Simulation summary

## scheelite-type hafnium germanate
HSE06+D3 results
calculated bandgap energy: 6.34 eV

## Zn₃As₂ (zinc arsenide) (space group P4₂/nmc)
PBE0 results
calculated bandgap energy: 1.17 eV
expt.: Zn3As2 (α): band gap = 0.93 eV (298 K)

## CrC₆O₆ (chromium hexacarbonyl) (space group Pnma)
HSE06 results
calculated bandgap energy: 5.00 eV

## rock-salt CaO (space group Fm-3m), on the r2SCAN structure
HSE06 results
calculated bandgap energy: 5.31 eV
expt.: band gap = 7.0 eV

## delafossite cuprous chromite
HSE06+D3 results
calculated bandgap energy: 3.33 eV
expt.: band gap = 3.2 eV

## orthorhombic SiSe2 (space group Ibam), on the r2SCAN+rVV10 structure
HSE06 results
calculated bandgap energy: 2.64 eV
expt.: SiSe2 (phase not stated): band gap = 2.4 eV

## natrotantite (Ta₄Na₂O₁₁), on the r2SCAN structure
TASK results
calculated bandgap energy: 4.55 eV
expt.: band gap = 4.3 eV (powder)

## CaZnOS (calcium zinc oxysulfide) (space group P6₃mc)
HSE06+D3 results
calculated bandgap energy: 4.18 eV
expt.: optical gap = 4.5 eV (the peak of the host exciton's band, not its onset, at 10 K, by luminescence excitation spectroscopy, on a powder)

## IrS₂ (iridium disulfide) (space group Pnma), on the r2SCAN structure
PBEsol-1/2 results
calculated bandgap energy: 0.57 eV
expt.: band gap = 0.9 eV (powder, 300 K, optical absorption)

## matlockite-type bismuth oxychloride, on the r2SCAN+rVV10 structure
HSE06 results
calculated bandgap energy: 3.58 eV
expt.: band gap = 3.46 eV (matlockite (PbFCl type), single crystal, indirect)

## chalcopyrite copper gallium diselenide, on the r2SCAN structure
LC-ωPBE results
calculated bandgap energy: 5.81 eV
expt.: band gap = 1.7 eV (experimental value quoted from Samanta)

## OsO2 (space group P42/mnm)
HSE06+D3 results
calculated bandgap energy: 0.44 eV

## Ba2In2Se5 (space group Pbca), on the r2SCAN+rVV10 structure
PBE0 results
calculated bandgap energy: 3.02 eV

## GaDy₄SbS₉ (space group Aea2), on the r2SCAN structure
HISS results
remark: 4f levels left out
calculated bandgap energy: 3.54 eV
expt.: band gap = 2.58 eV (orthorhombic)

## alpha-bismuth niobate
r2SCAN+D4 results
calculated bandgap energy: 3.47 eV
expt.: band gap = 3.08 eV (powder, diffuse reflectance)

## cesium silver indium chloride double perovskite (space group Fm3̄m), on the r2SCAN+rVV10 structure
HISS results
calculated bandgap energy: 3.03 eV